Simulation summary

Crystal  Space group  Case  Functional  Result  experiment
CsBaZnBr₅  C2/c, no. 15  -  r2SCAN+rVV10 shifted to the HSE06 gap  zero-frequency electronic refractive index 1.70; electronic dielectric constant 2.89; n at 589 nm 1.73; static electronic birefringence 0.024; birefringence Δn at 589 nm 0.026; Abbe number Vd 33  -
TiMnIr₂  P4/mmm, no. 123  -  DFT (r2SCAN)  Re(ε) at 633 nm 15; imaginary part of the dielectric constant at a wavelength of 633 nm 34  -
Tm₄Zn₅Ge₆  Cmc2₁, no. 36  -  DFT (r2SCAN)  cell volume per atom 19.2 A^3/atom  volume 19.42 Å³/atom (diffraction)
Ca₃Ni₂As₃  Cmcm, no. 63  -  DFT (r2SCAN)  electric field gradient (EFG) Vzz at nickel nuclei 2.90 ×10²¹ V/m²; quadrupole asymmetry parameter for nickel 0.71; abs(CQ) for Ni 11.4 MHz; max. NQR freq. (Ni) 6.14 MHz  -
MgFeRhO₄  P4₁22, no. 91  -  r2SCAN+U shifted to the HSE06 gap  calculated absorption onset energy minus bandgap 0.17 eV; lowest photon energy with direct absorption coefficient α_dir ≥ 10 μm⁻¹ 3.05 eV; direct optical absorption coefficient α at λ = 589 nm 0.00 per μm; η_max of an ideal 0.5 μm thick solar cell (direct transitions only) 7.9 %  -
Sc₄PdAu₃  Pmmm, no. 47  -  DFT (r2SCAN)  λ at the reflectance dip 490 nm; reflectivity at the dip 22 %  -
La2Ir4Ga3Ge  P-4m2  -  DFT (r2SCAN)  worst-axis resistivity scaling figure of merit ρ0 × λ 30.5 ×10⁻¹⁶ Ω m²  -
Y2MgGa9  P4/mmm  -  DFT (r2SCAN)  unscreened Drude ħω_p 6.41 eV; smallest principal value of unscreened ħω_p 5.88 eV; energy of the lowest-lying plasmon 14.06 eV; plasmonic figure of merit −ε′/ε″ at 633 nm 0.72; absorptance averaged over the solar spectrum in the opaque limit 23 %; daylight transmittance of a 10 nm film 11 %  -
ScZnGa  P6₃mc, no. 186  -  DFT (r2SCAN)  shear elastic modulus 73.6 GPa; elastic modulus 174 GPa; Poisson's ratio σ 0.18; density ρ 5.74 g/cm^3; bulk modulus of elasticity 90.0 GPa; elastic anisotropy (universal index) 0.08  -
LaPdSbO₆  P312, no. 149  -  DFT (r2SCAN)  B0 147 GPa  -
YScMgCo  P4mm, no. 99  -  DFT (r2SCAN)  plasma frequency ωp 3.35 eV; rms Fermi velocity ⟨v_F²⟩^(1/2) 5.59 ×10⁵ m/s; resistivity–mean free path product (ρλ) 25.6 ×10⁻¹⁶ Ω m²; min. plasma freq. 2.41 eV; highest plasma frequency ωp in any direction 3.73 eV; product of resistivity and electron mean free path along the most favourable axis 20.6 ×10⁻¹⁶ Ω m²  -
WICl₃  C2/c, no. 15  -  r2SCAN+U+rVV10  me* 7.30 m_e  -
Cu₂Au₅Zn₅  C2/m, no. 12  -  DFT (r2SCAN)  reflectivity at 450 nm 58 %; reflectivity at 550 nm 69 %; reflectivity at 633 nm 79 %; reflectivity at 650 nm 80 %  -
Co₂NiZnC  P4/mmm, no. 123  -  DFT (r2SCAN)  worst-axis resistivity scaling figure of merit ρ0 × λ 124 ×10⁻¹⁶ Ω m²  -
Sm(OH)2F  P21/m  -  DFT (r2SCAN)  formation enthalpy -2.64 eV atom⁻¹  -
Rb₅SbS₄Br₂  Amm2, no. 38  121Sb Mössbauer spectrum  r2SCAN+rVV10  chemical isomer shift of antimony with respect to InSb 2.95 mm/s; quadrupole coupling eQV_zz at the Sb site -0.75 mm/s; electric field gradient (EFG) Vzz at antimony nuclei 1.72 ×10²¹ V/m²; quadrupole asymmetry parameter for antimony 0.46  -
Zr2Zn2InAl  P-6m2  -  DFT (r2SCAN)  indium 5p occupation number per atom 2.9; band center ε_5p − EF of occupied In states -2.91 eV; aluminum 3p occupation number per atom 2.8; band center ε_3p − EF of occupied Al states -2.73 eV  -
Y₂BiSb  I4₁/amd, no. 141  -  r2SCAN+rVV10  reflectivity at 450 nm 40 %; reflectivity at 550 nm 40 %; reflectivity at 633 nm 40 %; reflectivity at 650 nm 40 %  -
PmZnSbO  P4/nmm  -  DFT (r2SCAN)  ⟨V_Bader⟩(Pm) 18.0 Å³; ⟨V_Bader⟩(Zn) 15.6 Å³; ⟨V_Bader⟩(Sb) 34.8 Å³; ⟨V_Bader⟩(O) 13.6 Å³  -
MgSnGeO₅  C2/c, no. 15  -  DFT (r2SCAN)  cell volume per atom 11.9 A^3/atom  -
YbCo₂Ge₂  I4/mmm, no. 139  -  DFT (r2SCAN)  calculated VBM–CBM gap 0.00 eV  -
Ca₃Rh(CN)₃  P6₃/m, no. 176  -  DFT (r2SCAN)  valence-band separation Ev1 − Ev2 0.00 eV  -
C₃H₈BrNPd  P2₁/c, no. 14  -  r2SCAN+rVV10  formation enthalpy -0.19 eV atom⁻¹  -
C₁₀H₂₂Cl₂CuN₂  C2, no. 5  -  r2SCAN+rVV10  closest H–C contact distance 1.09 Å; closest N–C contact distance 1.47 Å; closest N–Cu contact distance 2.06 Å; closest Cu–Cl contact distance 2.26 Å  -
AgTaP₂O₆(P₂O₇)  P2₁2₁2₁, no. 19  -  r2SCAN shifted to the HSE06 gap  refractive index n along [100] at λ = 589 nm 1.71; refractive index along the b axis at 589 nm 1.74; refractive index n in the crystallographic c direction at λ = 589 nm 1.74  -
Suzuki-type Li6MgBr8  Fm-3m  -  DFT (r2SCAN)  B0 25 GPa  -
Cs₃IO₅  Cmcm, no. 63  -  DFT (r2SCAN)  formation enthalpy -1.25 eV atom⁻¹  -
NaAgFeBr₅  C2/c, no. 15  -  r2SCAN+U+rVV10  me* 10.00 m_e  -
Mo₂AlSi  P4mm, no. 99  -  DFT (r2SCAN)  cell volume per atom 14.5 A^3/atom  -
LaMg₁₁In  C2/m, no. 12  -  DFT (r2SCAN)  electron population outside the atomic regions per formula unit 4.42  -
CsBi₂Cl₇  Cmmm, no. 65  -  hybrid DFT (HSE06)  calculated Eg (direct) 2.90 eV; calculated SOC-corrected band gap 1.98 eV; calculated minimum vertical band gap in the presence of SOC 2.07 eV  -
MgZrCu  P6̄2m, no. 189  -  DFT (r2SCAN)  width of the hyperbolic frequency range 0.00 eV; interband ε2 averaged over 800–2500 nm 47  -